First-principles data

tetragonal Pt2CuIn (P4/mmm) / hybrid DFT (HSE06) / formation energy -0.5 eV per atom
HgSnF6 (R-3) / r2SCAN+rVV10 / mass density 6.20 g cm⁻³ / E_compound − E_competing phases -23 meV atom⁻¹ / E_coh per atom 3.52 eV per atom
orthorhombic K2BeTiO4 (Pca21) / r2SCAN+rVV10 / bulk modulus B0 72 GPa
CaTi8O6 (P2/m) / DFT (r2SCAN) / modulus of rigidity (G) 106 GPa / E-modulus 260 GPa
hexagonal TiFeSi (P-62m) / r2SCAN+rVV10 / mass density 5.58 g cm⁻³ / E_compound − E_competing phases -24 meV atom⁻¹ / E_coh per atom 5.55 eV per atom / density of states at the Fermi energy 0.44 per eV per atom [expt.: TiFeSi (ordered Fe2P-type superstructure, orthorhombic, Ima2): density = 5.51 g/cm³ (X-ray density)]
Sc6Zr2C7 (Fm-3m) / DFT (r2SCAN) / bulk modulus B0 155 GPa
Ni3CuZn4 (P4/mmm), (301) surface, no spin / DFT (r2SCAN) / work function φ 4.5 eV
Ti4Ag4C3 (R-3m) / DFT (r2SCAN) / bulk modulus B0 140 GPa
ZrRh2Bi (I4/mmm), (112) surface / DFT-PBEsol / work function φ 4.1 eV
cubic CoS (F-43m) / DFT-PBEsol / atomic volume 15 Å3/atom [expt.: CoS (P63/mmc): volume = 12.66 Å³/atom (diffraction)]
monoclinic Rh2SnTe (P21) / r2SCAN+rVV10 / atomic volume 18 Å3/atom
In(SeH)Se (Pna21) / r2SCANh / net magnetization 0.0 μ_B/atom